Q: What does vdW-DF give for MoSe2Te2Ti (space group P-6m2) (+1.6% equibiaxial strain in (0001))?
A: The density of states within about 0.2 eV of the Fermi level is 0.384 states/eV per atom.

Q: What does PBE+D3(BJ) give for InAlAsSb (space group Pmm2) (+3.6% uniaxial strain along [001])?
A: The lowest optical phonon at the zone centre (negative if imaginary) is 53.79 cm⁻¹.

Q: What does PBE+U give for Co4MnSbO8 (space group C2/m)?
A: The magnetic moment is 0.29 μB/atom.

Task: estimate the GGA-PBE result for a free-standing 2D crystal of chromous iodide.
Answer: ionization potential 4.77 eV

Task: estimate the SevenNet-l3i5+D3(BJ) (machine-learned potential) result for BiBr6Cs2Tl (space group Fm-3m) (-0.75% equibiaxial strain in (001)).
Answer: energy relative to the unstrained cell 0.646 meV/atom and mean in-plane stress, positive in tension -0.341 GPa

Q: What does rSCAN give for C3Hf2V (space group P2/m) (remark: doubtful: it includes the strain energy of another functional's geometry)?
A: The formation energy is -0.87 eV/atom.

Q: What does GGA-PBEsol give for Ba3Nb2O12SrZr2 (space group I4mm) (-0.5% [001] uniaxial strain)?
A: The lattice constant a is 5.824 Å, the lattice constant c is 16.38 Å, the density is 6.335 g/cm³, the mean distance to the nearest neighbour is 2.206 Å, the shortest distance from Ba to its first shell of neighbours is 2.880 Å and the longest distance from Ba to its first shell of neighbours is 2.967 Å.

Task: estimate the CHGNet 0.3.0 (machine-learned potential) result for C4GePb5 (space group P3m1) (at 2 gigapascals) (remark: doubtful: it relaxed to a cell whose proportions differ from the given one's by over 8%).
Answer: volume 20.6 Å³/atom

Task: estimate the PET-OMat-S (machine-learned potential) result for CoFeNi (space group Imm2).
Answer: volume 11.1 Å³/atom

Q: What does GGA-PBE give for La2LuO6Y (space group P2_1/c) (+3% equibiaxial strain in (001))?
A: The longest distance from O to its first shell of neighbours is 2.587 Å and the strain normal to the (001) plane is -2.763 %.

Task: estimate the PET-MAD-S 1.6 (machine-learned potential) result for Be4MgSSe4 (space group Imm2).
Answer: formation energy -1.06 eV/atom

Q: What does GGA-PBE give for Mg2PBr (space group P3m1) (-3.6% biaxial strain in the (0001) plane)?
A: The strain normal to the (0001) plane is 1.696 %.

Q: What does GGA-PBE give for HfNb2O9Pb3 (space group Cmmm)?
A: The density is 9.030 g/cm³, the mean distance to the nearest neighbour is 2.207 Å, the lattice constant a is 5.807 Å, the lattice constant b is 17.43 Å, the lattice constant c is 4.106 Å and the mean distance from the Nb site to its 6 nearest neighbours is 2.042 Å.

Task: estimate the PBE+D3(BJ) result for Al4SSeTe2 (space group P3m1).
Answer: electron effective mass 0.44 m_e

Q: What does HSE06@PBE give for ZnO (space group F-43m)?
A: The theoretical smallest direct gap is 2.540 eV.
Measurements on it find a band gap of 3.27 eV (zinc blende).

Q: What does r2SCAN meta-GGA give for F7K2Ni2Rb (space group I4/mmm)?
A: The theoretical gap between filled and empty bands at the mesh's k-points, which can be wider than the band gap (0 if under 0.1 eV) is 3.25 eV.

Task: estimate the r2SCAN meta-GGA result for L21 Ru2SnTi (in the unit cell of Ru2FeSn).
Answer: bulk modulus 267 GPa

Task: estimate the GGA-PBE result for HfNiRuSi2 (space group I-4m2).
Answer: theoretical band gap 0.00 eV

Q: What does GGA-PBEsol give for lead zirconate titanate 50/50 (space group I4mm)?
A: The lattice constant a is 5.669 Å, the lattice constant c is 8.298 Å, the density is 8.089 g/cm³, the mean distance to the nearest neighbour is 2.050 Å and the shortest distance from Pb to another atom is 2.544 Å.

Q: What does r²SCAN+rVV10 give for PdCu3 (space group Pm-3m) (on the lattice of PdAu3)?
A: The theoretical band gap is 0.00 eV.
When unstrained PdCu3 (Fm-3m) is measured, the band gap is 0 eV (a metal, no gap).

Q: What does GGA-PBE give for CoOTeZn (space group R3m) (+1% biaxial strain parallel to (0001), zero out-of-plane strain)?
A: The mean distance to the nearest neighbour is 2.101 Å, the shortest distance from O to its first shell of neighbours is 1.963 Å and the longest distance from O to its first shell of neighbours is 2.053 Å.

Task: estimate the GGA-PBE result for NiPd2PtSi4 (space group Pm) (+2.25% [010] uniaxial strain).
Answer: longest distance from Si to its first shell of neighbours 2.928 Å and mean transverse strain -0.854 %

Task: estimate the PET-OMAD-S (machine-learned potential) result for Sn2ZnS2Se (space group P3m1).
Answer: formation energy -0.40 eV/atom

Task: estimate the BLYP result for Au2CuIn (space group P3m1) (remark: doubtful: it includes the strain energy of another functional's geometry).
Answer: formation energy 0.21 eV/atom

Q: What does GGA-PBEsol give for lanthanum scandium oxide (space group P3m1)?
A: The volume is 13.6 Å³/atom.
Experiment gives LaScO3 (Pnma) a volume of 13.31 Å³/atom (diffraction).

Q: What does LDA+U give for BiO3Ru (space group R3m)?
A: The density of states within about 0.2 eV of the Fermi level is 0.651 states/eV per atom.

Q: What does GGA-PBEsol give for lanthanum lutetium oxide (space group P3m1)?
A: The theoretical smallest direct gap is 4.422 eV.
When LaLuO3 (Pnma) is measured, the optical gap is 5.6 eV (at an unstated temperature, on a single crystal).

Q: What does SevenNet-l3i5 (machine-learned potential) give for Ge2SiN4 (space group P21/m) (-0.75% biaxial strain in the (001) plane)?
A: The volume is 11.9 Å³/atom.

Q: What does r2SCAN meta-GGA give for AuCu3-type ScIn3 (space group Pm-3m) (-3.6% uniaxial strain along [111]) (remark: doubtful)?
A: The mean Fermi velocity is 6.027 10⁵ m/s and the energy relative to the unstrained cell is 8.465 meV/atom.

Task: estimate the PET-MAD-S 1.6+D3(BJ) (machine-learned potential) result for InN2Sc (space group Cm) (-0.75% [010] uniaxial strain).
Answer: volume 11.7 Å³/atom

Task: estimate the GGA-PBE result for CdO6PbSc2 (space group P-6m2).
Answer: formation energy -1.94 eV/atom

Task: estimate the GGA-PBE result for As3Fe2P2Rh8 (space group R-3m).
Answer: theoretical gap between filled and empty bands at the mesh's k-points, which can be wider than the band gap (0 if under 0.1 eV) 0.00 eV